Calculated properties

Q: What does PET-OMat-S (machine-learned potential) give for a neutral iron monovacancy (site 1 of 2) in UFe₈Al₄ [C2/m, #12] (26-atom supercell, referenced to the pure elements)?
A: The defect formation enthalpy ΔH_f is 1.81 eV.

Task: estimate the DFT-PBEsol result for a neutral Rh vacancy (site 2 of 2) in IrRh2Zn [I-4m2] (32-atom cell).
Answer: electronic density of states near the Fermi level (within about 0.4 eV) 0.911 states/eV per atom

Q: What does DFT-r2SCAN give for a (0001)-oriented surface of Sc₄HfAl₂ [R3̄m, #166] (film 21.8 angstroms in thickness)?
A: The E_surf is 1.28 J m-2.

Task: estimate the r²SCAN+rVV10 result for the (111) surface of Ni8N [Fm-3m] (12.3 Å film).
Answer: magnetic moment 0.47 μ_B/atom

Task: estimate the r²SCAN+SOC result for a lithium-on-gold substitution in Be₁₂Au [I4/mmm, #139] (site fraction 1/4).
Answer: electronic density of states near the Fermi level (within about 0.4 eV) 0.229 states/eV per atom

Task: estimate the optB86b-vdW result for Cd substituting for Ga in Mg6ZnGa [Amm2] (1 in 8) (remark: doubtful: it includes the strain energy of another functional's geometry).
Answer: ΔE_sub -0.04 eV

Q: What does DFT-r2SCAN give for a (001)-oriented surface of MgScGa [Pnma, #62] (film 16.6 angstroms in thickness)?
A: The E_surf is 1.37 J m-2.

Q: What does rev-vdW-DF2 give for ZrTeSe₄ [P2/m, #10] (remark: without LO-TO splitting)?
A: The highest Γ-point phonon frequency is 232 cm^-1.

Q: What does r²SCAN-L give for a germanium-on-carbon substitution in KAgCO₃ [Pcca, #54] (x_Ge = 25%)?
A: The calculated largest spacing between adjacent energy levels near the Fermi level is 2.195 eV and the calculated HOMO-LUMO gap is 2.195 eV.

Q: What does DFT-HSE06 give for a zirconium-on-hafnium substitution in Hf₃Zn₃N [Fd3̄m, #227] (site fraction 1/12)?
A: The electronic density of states near the Fermi level (within about 0.4 eV) is 0.494 states/eV per atom.

Task: estimate the BEEF-vdW result for an aluminum-on-lead substitution in PbGeI₄ [C2/m, #12] (x_Al = 16.7%).
Answer: total spin magnetic moment of the cell 0.999 Bohr magnetons and maximum local spin moment 0.231 Bohr magnetons

Q: What does DFT-PBEsol give for a (101̄0)-oriented surface of Ca₂PbBr₆ [P3̄1m, #162] (film 12.6 angstroms in thickness)?
A: The E_surf is 0.33 J m-2.

Q: What does DFT-PBEsol give for LaAuIn₅ [P4/mmm, #123]?
A: The electronic density of states near the Fermi level (within about 0.4 eV) is 0.440 states/eV per atom.

Task: estimate the DFT-HSE06 result for Au₂AlGaGe₂Se₈ [C2, #5].
Answer: mass per unit volume 5.997 g/cm^3, average nearest-neighbour interatomic distance 2.418 Å, unit cell dimension a 8.118 Å, unit-cell parameter b 10.65 Å, cell length c 8.121 Å and angle between the a and c axes of the conventional cell 89.98 degrees

Q: What does DFT-r2SCAN give for MnFe₄Co₆Ge [Imm2, #44]?
A: The calculated E_gap is 0.00 eV.

Task: estimate the DFT-HSE06 result for a neutral Hf vacancy (site 1 of 3) in Hf3Ti2NbO10 [Cm] (48-atom cell).
Answer: electronic density of states near the Fermi level (within about 0.4 eV) 0.022 states/eV per atom, degree of spin polarisation around E_F 70.86 %, total spin magnetic moment of the cell 5 Bohr magnetons and maximum local spin moment 0.732 Bohr magnetons

Q: What does vdW-DF3-opt2 give for Ge₂SeTe [R3m, #160]?
A: The hole effective mass m_h* harmonically averaged over directions is 0.258 m_0.

Task: estimate the MS1 result for Au substituting for Hg in BaHg2 [Imma] (1 in 16).
Answer: electronic density of states near the Fermi level (within about 0.4 eV) 0.688 states/eV per atom

Q: What does DFT-HSE06 give for Lu₃In₃Te₂Se₄ [P1, #1]?
A: The average distance from Te to its 3 nearest neighbors is 3.075 Å.

Q: What does r²SCAN+SOC give for a (101̄0)-oriented surface of La₃CSb [P6₃/mmc, #194] (film 18.1 angstroms in thickness)?
A: The calculated E_gap is 0.00 eV.

Q: What does DFT-r2SCAN give for a (001)-oriented surface of Zr₂ZnC [Cmcm, #63] (film 6.8 angstroms in thickness)?
A: The electronic density of states near the Fermi level (within about 0.2 eV) is 0.471 states/eV per atom.

Task: estimate the DFT-r2SCAN result for the (001) surface of AgBO2 [C2/c] (5.7 Å film).
Answer: E_surf 0.69 J m-2

Q: What does DFT (LDA) give for a bromine-on-sulfur substitution in AgCuS [Cmcm, #63] (site fraction 1/8)?
A: The calculated HOMO-LUMO gap is 0.000 eV.

Q: What does DFT-PBEsol give for a calcium-on-magnesium substitution in MgZn₂O₃ [C222₁, #20] (site fraction 1/8)?
A: The calculated largest spacing between adjacent energy levels near the Fermi level is 1.488 eV and the calculated HOMO-LUMO gap is 1.488 eV.
In experiments on MgZn2O3 (alloy, P63mc), the band gap is 3.99 eV (film, optical transmission).